Simulation summary

calcium scandate (#227), NM calculation by r2SCAN -> formation enthalpy -3.67 eV/atom
Lu3Hf4Nb3O20 (P-1) by r2SCANh -> V/N 11.5 Å3/atom
elpasolite Cs2LiYCl6 (Fm-3m) by r2SCAN -> V/N 28.9 Å3/atom [lab value: volume = 28.82 Å³/atom (diffraction)]
FeMnBO4 (#62) by r2SCAN -> formation enthalpy -2.08 eV/atom
Cs5MnO4 (P-1) by r2SCAN -> highest magnetic moment on any atom 2.98 μB, μ_0M_s 0.00 T, energy of the lowest non-ferromagnetic order relative to the ferromagnetic state -36.2 meV per magnetic atom
Fe2KP2 (#139) by r2SCAN+rVV10 -> G 31.5 GPa, Young's modulus of elasticity 76 GPa
SnAu2ZnTe4 (#82), NM calculation by r2SCAN+rVV10 -> calculated Eg 0.00 eV
BaTe2 (I4/mcm) by HSE06 -> calculated Eg 1.12 eV
CoNbB2 (#62) by r2SCAN+rVV10 -> ρ 7.63 g/cc, E_coh per atom 6.71 eV/atom, total DOS at the Fermi energy 0.36 per eV per atom
distorted rutile chromium(II) fluoride (#14) by PBE+U -> magnetic moment per atom 0.00 μ_B/atom
Cs3AuSn2 (I-42m) by HSE06 -> calculated min. direct gap 1.26 eV
potassium metathioborate (#15) by r2SCAN+rVV10, harmonic -> lowest optical phonon frequency ω_opt(Γ) in r2SCAN (< 0 if imaginary) 40 cm^-1, highest optical phonon frequency at the Gamma point calculated with r2SCAN without LO/TO splitting 774 cm^-1, minimum r2SCAN phonon frequency at cell-doubling zone-boundary points (negative if imaginary) 40 cm^-1, largest imaginary phonon frequency (r2SCAN, given as negative, 0 if none) 0 cm^-1, highest phonon frequency calculated with r2SCAN 786 cm^-1, ⟨ωph⟩ (r2SCAN) 297 cm^-1